Simulation summary

Bi2O2Se (I4/mmm), +1% [100] uniaxial strain; GGA-PBEsol; atomic volume: 18.3 Å3/atom [experiment: unstrained Bi2O2Se (I4/mmm): volume = 18.49 Å³/atom (diffraction)]
AgCCuY2 (P4/mmm); HSE06; atomic volume: 19.1 Å3/atom
MnCrAl (P4/nmm); LDA; atomic volume: 11.4 Å3/atom
CaTe (P6_3/mmc), under 1.5 GPa pressure, NiAs-type starting geometry; r²SCAN+rVV10; atomic volume: 31.4 Å3/atom [experiment: CaTe (Fm-3m) at ambient pressure: volume = 31.93 Å³/atom (diffraction)]
In5GaSb6 (P-4m2); GGA-PBEsol; atomic volume: 33.7 Å3/atom
SnFe3Ge2 (P6/mmm), -1.5% uniaxial strain along [11-20]; HISS; atomic volume: 16.6 Å3/atom
CuIn3P2Se2 (P-4m2); MS1; atomic volume: 25.4 Å3/atom
CaMn2Sn2 (I4/mmm); HSE06; atomic volume: 24.8 Å3/atom
Co3Fe2Ni (P4mm); GAM; atomic volume: 11.5 Å3/atom
TiMoGe4 (Cmmm); r²SCAN; atomic volume: 15.4 Å3/atom
15R-SZn; PET-OMat-S+D3(BJ) (machine-learned potential); atomic volume: 19.5 Å3/atom [experiment: volume = 19.85 Å³/atom (15-layer polytype, diffraction)]
Al3CoGe2Sc3 (P-62m), under biaxial strain of +1.5% in the (10-10) plane; LDA; atomic volume: 16.2 Å3/atom
chalcopyrite In0.5Ga0.5P; PET-OMAD-S (machine-learned potential); atomic volume: 22.6 Å3/atom
Co2Mo (Immm), under biaxial strain of +2% in the (001) plane; PET-OMat-S (machine-learned potential); atomic volume: 12.5 Å3/atom
Ir2MgSn2 (P-3m1), under biaxial strain of +0.75% in the (11-20) plane; HSE06; atomic volume: 18.8 Å3/atom
Ag2AlGaS2Te2 (P1); HSE06; atomic volume: 25.8 Å3/atom